Simulation summary

GaIn2P2As (space group P-3m1, no. 164), (11-20) surface plane, slab thickness = 9.5 Å / r2SCAN / average distance from each atom to its closest neighbor 2.560 Å / extent of the slab's atomic coordinates along the surface normal 8.396 Å / closest atom–atom distance 2.359 Å
SnPbSSe (space group R3m, no. 160), (11-20) surface plane, slab thickness = 6.3 Å / PBEsol (remark: doubtful: the cells may differ in a second way, such as a distortion that only some of them made, so their differences needn't come from the stated change) / specific surface energy 0.5 J m-2
Ag2Ga2SSe3 (space group C2) / HSE06 / closest atom–atom distance 2.308 Å
Mg2VO4 (space group Fd-3m), Pt substituting for V, 1 in 4 / r2SCAN / DOS within ~0.4 eV of E_F 0.206 states/eV per atom / spin polarization P close to the Fermi level 21.81 % / total magnetic moment per cell 4.935 Bohr magnetons / highest spin moment of any atom 1.479 Bohr magnetons
monoclinic ferric arsenate / HISS (remark: not the ground state) / highest spin moment of any atom 4.166 Bohr magnetons [lab value: ordered moment 4.01 μB (for Fe, 4.2 K, time-of-flight neutron powder diffraction)]
HgSnCs2Br6 (space group R-3, no. 148) / PBEsol / a-axis length 7.999 Å / unit-cell parameter c 19.34 Å
CrRbI3 (space group C2/m, no. 12), (100) surface plane, slab thickness = 13.6 Å / HSE06 (remark: doubtful: the cell's symmetry or starting geometry may have kept it from a lower structure) / VBM depth below vacuum 4.7 eV
BaMg3La2 (space group P4/mmm) / PBEsol / frequency of the lowest Γ-point optical mode (negative values denote imaginary frequencies) 60.13 cm-1
YAlC (space group Cmcm), (110) surface, 16.2 Å film / vdW-DF-cx / E_vac − E_F 3.4 eV
GaPd4La (space group Cmmm, no. 65) / r2SCAN / DOS within ~0.4 eV of E_F 0.332 states/eV per atom
Ga3AlMn16Ti4 (space group P-43m, no. 215) / PET-OMat-S (machine-learned potential) / average volume per atom 12 Å³ per atom
ZnIn2S4 (space group P-42m) / r2SCAN / single-crystal elastic constant C33 60.96 GPa / single-crystal elastic constant C44 34.58 GPa / highest Γ-point phonon frequency of the simulation cell 336.2 cm-1 / Poisson's ratio (Voigt–Reuss–Hill average) 0.279 / aggregate compressional wave velocity V_P 4.307 km/s / polycrystalline transverse sound velocity 2.384 km/s
Pb2Ag5O6 (space group P-31m, no. 162) / optB88-vdW / DOS within ~0.4 eV of E_F 0.109 states/eV per atom
L12 Fe3Ge, Co-for-Ge substitution, 1 out of 8 / PBEsol (remark: doubtful) / total magnetic moment per cell 53.8 Bohr magnetons
GaIrGe2 (space group Cmcm, no. 63), (110) surface plane, slab thickness = 10.7 Å / vdW-DF3-opt2 / E_vac − E_F 4.6 eV
beta-silicon carbide / HISS / calculated widest gap in the density of states around E_F 2.743 eV / calculated HOMO-LUMO gap 2.743 eV [lab value: band gap 2.36 eV (3C, 298 K)]
Sr2TeBr2 (space group R-3m, no. 166), neutral antisite Te on the Br sublattice, 35-atom supercell / r2SCAN+D4 / total magnetic moment per cell 1 Bohr magnetons / highest spin moment of any atom 0.628 Bohr magnetons
PdWSi (space group Pnma, no. 62) / AM05 (remark: doubtful: it includes the strain energy of another functional's geometry) / ΔE_f -0.3 eV atom⁻¹
fergusonite lutetium niobate (space group C2/c, no. 15), (010) surface plane, slab thickness = 5.4 Å / r2SCAN / specific surface energy 1.3 J m-2
In3Al2P5 (space group C2) / HSE06 / calculated minimum direct band gap 2.405 eV [lab value: In3Al2P5 (alloy, P63mc): band gap 2.23 eV (nanostructure, 300 K, photoluminescence)]
ordered GaAs0.8Sb0.2 (space group I-4, no. 82), (100) surface plane, slab thickness = 9.1 Å / PBEsol / specific surface energy 0.9 J m-2
AlAg4 (space group I4/m, no. 87), (101) surface plane, slab thickness = 10.2 Å / PBEsol / E_vac − E_F 4.3 eV
BaCuBiTe3 (space group P21/m) / PBEsol / compression modulus 33 GPa
Au3Mn2 (space group Fmmm, no. 69), neutral antisite Mn on the Au sublattice (14-fold site), Mn-rich limit, 30-atom supercell / r2SCAN (remark: doubtful: it includes the strain energy of another functional's geometry) / formation energy -0.2 eV